Simulation summary

At the rev-vdW-DF2 level, In4Se3S (P3m1, No. 156) (applied [11-20]–[0001] shear of +4.5%) shows a strain-induced change in total energy of 1.369 meV per atom and a tangential stress of 0.318 GPa. At the PET-MAD-S 1.6 (machine-learned potential) level, hexagonal diamond Sn (P63/mmc) shows an atomic volume of 36 Å³/atom. Experiment gives Sn (I41/amd) a volume of 27.05 Å³/atom (diffraction). According to HSE06 hybrid DFT, In2Ga2AlAs5 (R3m) (R3m order with 14% unlike pairs) has a computed E_gap of 0.8 eV. According to PET-OMat-S (machine-learned potential), NbCrN2 (P3m1, No. 156) (remark: without LO-TO splitting) has a highest Γ-point phonon frequency of 558 cm^-1. At the LDA+SOC level, WIr (Pm-3m, No. 221) (remark: doubtful: it includes the strain energy of another functional's geometry) shows a ΔE_f of 0.4 eV per atom. At the DFT-LDA level, In2AlP3 (I-4m2, No. 119) shows a Voigt–Reuss–Hill shear modulus of 37.68 GPa, a VRH-averaged elastic modulus E of 96.83 GPa, an elastic constant C11 of 134.1 GPa, an elastic constant C12 of 34.24 GPa and an elastic constant C13 of 58.23 GPa. At the DFT (PBEsol) level, InAlO3 (R32, No. 155) (+2.25% strain applied along the [1-100] axis) shows an a of 5.268 angstrom, a cell parameter along the c axis of 13.54 angstrom, a density ρ of 5.904 g cm⁻³, an average nearest-neighbor distance of 1.968 angstrom, a shortest O–neighbor distance in the first coordination shell of 1.910 angstrom and a maximum distance from O to its first-shell neighbors of 2.096 angstrom. According to PET-MAD-S 1.6 (machine-learned potential), GeSi5C5Sn (Cm, No. 8) (applied [100]–[010] shear of +1.2%) has a strain-induced change in total energy of 0.584 meV per atom and a tangential stress of 1.260 GPa.